DFT results

We ran DFT-r2SCAN on Tl$_{2}$TeI$_{6}$ (Fm$\bar{3}$m) and found that its theoretical energy gap is 1.42 eV. In experiments on Tl2TeI6 (P21/c), the optical gap is 1.47 eV (optical).

When Mg2HfZrO6 (P4/mmm) is calculated with HSE06@PBE, the theoretical energy gap is 2.10 eV.

When MgCd$_{2}$Hg$_{3}$Te$_{6}$ (P3m1) is calculated with DFT-r2SCAN (remark: doubtful), the theoretical energy gap is 0.25 eV.

When CdZnSi$_{2}$O$_{6}$ (R3) is calculated with DFT-PBEsol, the theoretical energy gap is 2.96 eV.

When Mn2Fe2CoNi3 (P4mm) (at 5 GPa) is calculated with DFT-PBE, the theoretical energy gap is 0.00 eV.

We ran DFT (LDA) on Mo4GaSe8 (F-43m) (-0.8% biaxial strain in the (001) plane) and found that its theoretical energy gap is 0.00 eV.

When BiSc$_{3}$Se$_{2}$Te$_{4}$ (R3m) is calculated with DFT (LDA) (remark: doubtful: the gap is so narrow that the bands may be crossed or inverted), the theoretical energy gap is 0.13 eV.

When ordered Si$_{0.5}$Ge$_{0.5}$ (P2$_{1}$/m) (biaxially strained by +2.4% in the (001) plane) is calculated with B3LYP, the theoretical energy gap is 1.41 eV. Experiment gives Si0.5Ge0.5 (alloy, amorphous) an optical gap of 1.45 eV (film, hydrogenated a-Si,Ge:H, about 50 at.% Ge, glow discharge, Tauc plot).

We ran r2SCAN0 on Al$_{3}$P$_{2}$Sb (Imm2) (at the lattice parameters of Ga$_{3}$P$_{2}$Sb) and found that its theoretical energy gap is 2.34 eV.

We ran HSE06@PBE on ordered Ga$_{0.5}$Al$_{0.5}$N (P3m1) (biaxially strained by -3% in the (0001) plane) and found that its theoretical energy gap is 3.80 eV.

We ran DFT-PBEsol on In$_{4}$Ga$_{4}$SSe$_{7}$ (P3m1) and found that its theoretical energy gap is 0.47 eV.

When Ge$_{5}$HfN$_{8}$ (Pm) is calculated with vdW-DF-C09, the theoretical energy gap is 1.36 eV.

When NaCl-type LiH (biaxially strained by -1.2% in the (111) plane) is calculated with GW (G0W0@PBE), the theoretical energy gap is 4.80 eV.

We ran LDA (VWN) on cubic SrTiO$_{3}$ and found that its theoretical energy gap is 1.73 eV. Experiment gives it a band gap of 3.3 eV (perovskite).

When Ga$_{2}$AlAs$_{3}$ (P3m1) is calculated with PBE0@PBE, the theoretical energy gap is 2.20 eV.

When ordered WS$_{1.25}$Se$_{0.75}$ (Pm) (biaxially strained by +2% in the (001) plane) is calculated with GW (G0W0@PBE), the theoretical energy gap is 1.10 eV.

We ran PBE+D3(BJ) on ordered Bi$_{2}$Se$_{0.75}$S$_{0.25}$ (P3m1) and found that its theoretical energy gap is 0.00 eV.

We ran DFT-PBE on a freestanding sheet of Bi$_{3}$SbS$_{6}$ and found that its theoretical energy gap is 0.86 eV.

When Cs$_{2}$ZrI$_{6}$ (Fm$\bar{3}$m) (biaxially strained by -0.8% in the (001) plane) is calculated with PBE0@PBE, the theoretical energy gap is 3.60 eV.

When Zn8S7Se (Pm) (+3% uniaxial strain along [010], other dimensions held) is calculated with HSE06@PBE, the theoretical energy gap is 2.80 eV.

We ran LAK on In$_{2}$Al$_{4}$N$_{3}$Sb$_{3}$ (P3m1) and found that its theoretical energy gap is 0.00 eV.

When Y8O8STe3 (P4/mmm) is calculated with PBE0@PBE, the theoretical energy gap is 2.65 eV.

We ran GW (G0W0@PBE) on YInGa$_{2}$Al$_{2}$P$_{6}$ (Cm) and found that its theoretical energy gap is 1.96 eV.

We ran DFT-HSE06 on 4H-Si and found that its theoretical energy gap is 1.27 eV. Measurements on Si (diamond structure, Fd-3m) find a band gap of 1.1 eV (0 K).

We ran optB88-vdW on monoclinic HfO$_{2}$ (P2$_{1}$/c) and found that its theoretical energy gap is 4.08 eV. Experiment gives HfO2 (P21/c) a band gap of 5.7 eV (monoclinic).

We ran PBEsol+U on HfSn$_{3}$O$_{8}$ (P2/m) and found that its theoretical energy gap is 1.06 eV.

We ran r2SCAN+D3(BJ) on LaAgTi$_{2}$O$_{6}$ (P4/mmm) and found that its theoretical energy gap is 2.29 eV.

When wurtzite AlN (P63mc) (+1.5% biaxial strain in the (0001) plane) is calculated with HSE03, the theoretical energy gap is 4.97 eV. When unstrained AlN (wurtzite, P63mc) is measured, the band gap is 6.2 eV (298 K).

When ordered Ga$_{0.125}$Al$_{0.875}$P (Pm) is calculated with LAK, the theoretical energy gap is 2.47 eV.

When ordered MoS$_{1.5}$Se$_{0.5}$ (P2$_{1}$/m) (uniaxially strained by +1% along [010]) is calculated with PBE0@PBE, the theoretical energy gap is 1.84 eV. Measurements on MoS1.5Se0.5 (alloy, P63/mmc) find an optical gap of 1.79 eV (1 layer, photoluminescence).

We ran GW (G0W0@PBE) on KCaF$_{3}$ fluoroperovskite (Pm$\bar{3}$m) and found that its theoretical energy gap is 9.89 eV. When KCaF3 (Pnma) is measured, the band gap is 10.86 eV.

When Ag2O3 (Fdd2) (-0.5% uniaxial strain along [001]) is calculated with DFT-PBEsol, the theoretical energy gap is 0.41 eV.